Simulation summary

According to LDA, ordered Ga0.5Al0.5P in P3m1 (under 20 GPa) has a (V − V0)/V0 of -14.77 %.
At the LDA level, Ba2HfRuO6 in P4/mmm (biaxially strained by +0.8% in the (001) plane) (remark: not the ground state) shows a theoretical VBM–CBM gap of 0.00 eV.
At the r²SCAN level, In2Ge2O5 in P-3m1 (remark: doubtful: it includes the strain energy of another functional's geometry) shows a formation energy of -1.15 eV per atom.
According to PBE+D3(BJ), Al4TeSe2S in P3m1 has a hole eff. mass (directional harmonic avg.) of 0.311 m_0.
According to PET-OMat-S (machine-learned potential), Co7Cu3 in Amm2 has a formation energy of 0.09 eV per atom.
At the MACE-MPA-0 (machine-learned potential) level, HfZr4AlN6 in Pm shows a V/N of 11.6 Å³/atom.
According to PBE0@PBE, ordered GeS0.25Se0.5Te0.25 in Pm (Pm ordered phase, 22% dissimilar pairs) has a theoretical VBM–CBM gap of 1.72 eV.
At the LDA level, ScTiN2 in P4/mmm (under 10 GPa) shows a lowest zone-centre optic mode frequency (negative when imaginary) of 303.6 cm-1.
According to LDA, ordered Sc0.4In0.4Al0.2N in Imm2 (remark: doubtful) has an electron band mass of 0.18 m_0.
At the PBEsol level, CaCu5-type LaCo5 (uniaxial strain ∥ [1-100]: -0.5%) shows a ⟨ε⊥⟩ of 0.196 %.
At the PBEsol level, AuGa3 in I4/mmm shows a crystal density of 9.787 g/cm^3, a mean NN distance of 2.874 Å, a cell parameter a of 4.177 Å, a length of lattice vector c of 7.900 Å and a shortest Au–X distance (X any atom) of 2.874 Å.
At the RPBE level, tungsten phosphide (WP) in P6_3mc (remark: doubtful) shows a Fermi-surface average of vF of 4.416 10⁵ m/s.
According to HSE06@PBE, SnPtS4 in P3m1 has a theoretical direct band gap of 1.963 eV.
At the WC level, Cu6SeS5 in Cm (remark: doubtful: it includes the strain energy of another functional's geometry) shows a formation energy of -0.22 eV per atom.
At the MACE-MPA-0+D3(BJ) (machine-learned potential) level, wurtzite MgTe in P63mc (-1.5% biaxial strain in the (0001) plane) (remark: without LO-TO splitting) shows a highest Γ-point phonon frequency of 266 cm-1.
At the r²SCAN level, PtCu in P3m1 shows a V/N of 13.7 Å³/atom.
At the PBEsol level, ilmenite-type SnMnO3 (under 2.5 GPa) shows a V/N of 11.7 Å³/atom. Experimentally, SnMnO3 (R-3) at ambient pressure has a volume of 12.02 Å³/atom (diffraction).
According to SevenNet-l3i5 (machine-learned potential), cobalt monosilicide (CoSi) in P6_3/mmc has a relative energy E_rel (reference: P213 structure) of 690.0 meV atom⁻¹.
According to r²SCAN, stannous fluoride (SnF2) in P4_12_12 (biaxially strained by -1% in the (110) plane) has a mean electronic dielectric constant ε∞ of 3.127 and a zero-frequency electronic refractive index (directional average) of 1.768.
According to rev-vdW-DF2, alpha-tin selenide in Pnma (uniaxial strain ∥ [010]: +2.25%) has a cell parameter a of 11.73 Å, a unit-cell parameter b of 4.300 Å, a length of lattice vector c of 4.362 Å, a crystal density of 5.965 g/cm^3, a mean NN distance of 2.767 Å and a d_min(Se–first shell) of 2.767 Å. Measurements on SnSe (orthorhombic Pnma) find a = 11.48 Å (Pnma setting, powder X-ray diffraction, on the paper's own axes). Measurements on unstrained SnSe (orthorhombic, Pnma) find a density of 6.174 g/cm³.
At the LDA level, WTa3S3Se5 in Pm (remark: doubtful: it includes the strain energy of another functional's geometry) shows a formation energy of -0.93 eV per atom.
According to PBEsol, NbNO in I4_1md (biaxially strained by -1.5% in the (001) plane) has a cell parameter a of 3.845 Å, a length of lattice vector c of 10.42 Å, a crystal density of 5.302 g/cm^3, a mean NN distance of 1.936 Å, a d_min(Nb–first shell) of 1.936 Å and a longest center-to-vertex distance in the Nb coordination polyhedron of 2.035 Å.
According to HSE06@PBE, ZnSn3O4 in P4mm has a theoretical direct band gap of 2.302 eV.
According to MACE-MPA-0 (machine-learned potential), La4O3Te3 in P2/m has a formation energy of -2.28 eV per atom.